DFT results

## CaMgS2 [P3m1]
r²SCAN+rVV10 results
volume per atom: 23.2 Å3/atom

## YCo2Al [Pmma]
r2SCAN results
volume per atom: 16.8 Å3/atom

## Co3Ni2CuTe2 [P3m1, No. 156]
r2SCAN results
remark: the magnetic order is undecided
net magnetization: 0.93 μB per atom

## NdB3C3 [Pm-3n, No. 223]
r2SCAN results
bulk modulus K: 259 GPa

## TaWC2 [P63/mmc, No. 194], (10-13) facet
r2SCAN results
workfunction: 3.95 eV

## W10Ge10Si9 [C2/m, No. 12]
r2SCAN results
shear modulus μ: 142 GPa
Young's modulus: 343 GPa

## ZrIr2Zn [P4/mmm, No. 123]
HSEsol results
heat of formation: -0.82 eV atom⁻¹

## CsTi3SnBi3 [R-3m, No. 166]
r²SCAN+rVV10 results
bulk modulus K: 40 GPa

## Ca3ZnO4 [P63mc, No. 186]
r²SCAN (on a learned potential's structures, which DFT didn't relax again where its forces were small, with any size correction from that potential's own relaxations) results
interstitial Cu migration barrier along the lowest-energy path: 0.61 eV

## Ge6Si6TeS23 [P1, No. 1]
r²SCANh results
heat of formation: -0.56 eV atom⁻¹

## KCuZrTe3 [Cmcm, No. 63]
HSE06 results
theoretical direct gap Eg^dir: 0.17 eV
bandgap calculated with spin–orbit coupling (SOC): 0.00 eV

## GdLuO3 [Pnma, No. 62]
an estimate of Ce³⁺'s light (r²SCAN+U ΔSCF and a learned potential's force constants) results
estimated Ce³⁺ Stokes shift: 0.37 eV
predicted full width at half maximum of each of the two Ce³⁺ emission sub-bands at room temperature: 240 meV

## NaTiW3Si8N16 [P-6m2, No. 187], (0001) facet
r2SCAN results
workfunction: 1.71 eV

## Ba3SrTi4O12 [I4mm, No. 107]
r2SCAN results
volume per atom: 12.7 Å3/atom

## Mn3Al4Cr2O12 [I41/amd, No. 141]
r2SCAN results
net magnetization: 0.00 μB per atom

## Sc2ZrO5 [Cmcm, No. 63]
HSE06 results
theoretical direct gap Eg^dir: 6.36 eV
crystal density: 4.03 g cm⁻³
decomposition energy (negative if stable): 3 meV atom⁻¹